We ran PET-OMAD-S+D3(BJ) (machine-learned potential) on 1T-SnSe2 (space group P-3m1) and found that its bulk modulus is 50 GPa.

When B2 MgLa (space group Pm-3m) is calculated with MACE-MPA-0 (machine-learned potential), the bulk modulus is 38 GPa.

Measurements on BeTe (F-43m) find a bulk modulus of 66.8 GPa (zinc blende (B3), powder, 300 K). When BeTe (space group F-43m) is calculated with GFN1-xTB (tight binding), the bulk modulus is 88 GPa.

We ran DFT (PBEsol) on MgLu2Al (space group Fm-3m) and found that its bulk modulus is 63 GPa.

Measurements on SiC (F-43m) find a bulk modulus of 220 GPa (β). When 3C-SiC (space group F-43m) is calculated with SevenNet-l3i5 (machine-learned potential), the bulk modulus is 196 GPa.

We ran PET-OMat-S (machine-learned potential) on CuCoPtNi (space group Pmmm) and found that its bulk modulus is 172 GPa.

When SnTe (Fm-3m) is measured, the bulk modulus is 42 GPa (rock-salt). When rock-salt SnTe is calculated with PET-MAD-S 1.6 (machine-learned potential), the bulk modulus is 38 GPa.

When Ca6GaN5 (space group P63/mcm) (keeping the Sr6GaN5 lattice) is calculated with DFT (PBE), the bulk modulus is 26 GPa.

As measured, InSe (R3m) has a bulk modulus of 34.6 GPa (the Reuss average, a lower bound, from the elastic constants). We ran PBEsol+D3 on β-InSe (space group P63/mmc) and found that its bulk modulus is 32 GPa.

When BaAu4P2 (space group R-3m) is calculated with MACE-MPA-0 (machine-learned potential), the bulk modulus is 70 GPa.

When vacancy-ordered double perovskite Cs2WCl6 is calculated with r2SCAN meta-GGA, the bulk modulus is 12 GPa.

When ordered PbS0.2Te0.8 (space group I4/mmm) is calculated with PET-OMAD-S (machine-learned potential), the bulk modulus is 41 GPa.

When CaAgAs (space group P63/mmc) is calculated with SevenNet-0 (machine-learned potential), the bulk modulus is 55 GPa.

When NiW (space group P4/mmm) (keeping the NiFe lattice) is calculated with PET-OMat-S (machine-learned potential), the bulk modulus is 556 GPa.

When Cr2VWMn4 (space group R-3m) is calculated with PET-OMat-S (machine-learned potential), the bulk modulus is 219 GPa.

We ran DFT-LDA on fluorite-type AuIn2 and found that its bulk modulus is 85 GPa.

In the lab, HfGeO4 (I41/a) shows a bulk modulus of 242 GPa. We ran DFT (PBEsol) on HfGeO4 (space group P-421m) and found that its bulk modulus is 223 GPa.

When YInO3 (space group R32) is calculated with r2SCAN+D3(BJ), the bulk modulus is 164 GPa.

When SrSn2Si2 (space group P-3m1) is calculated with PET-OMat-S (machine-learned potential), the bulk modulus is 42 GPa.

We ran DFT (PBE) on ZnSnO3 (space group P2/c) and found that its bulk modulus is 91 GPa.

When ZrSiC2 (space group P63mc) is calculated with PET-OMat-S (machine-learned potential), the bulk modulus is 153 GPa.

In the lab, Sn3N4 (γ, spinel, Fd-3m) shows a bulk modulus of 149 GPa (equation of state). We ran PET-OMat-S+D3(BJ) (machine-learned potential) on beta-Sn3N4 and found that its bulk modulus is 112 GPa.

When In2AlP2As (space group P3m1) (on the lattice of Ga2AlP2As) is calculated with DFT (PBE), the bulk modulus is 116 GPa.

We ran SevenNet-0 (machine-learned potential) on Ir3NiSi4 (space group Pm) and found that its bulk modulus is 170 GPa.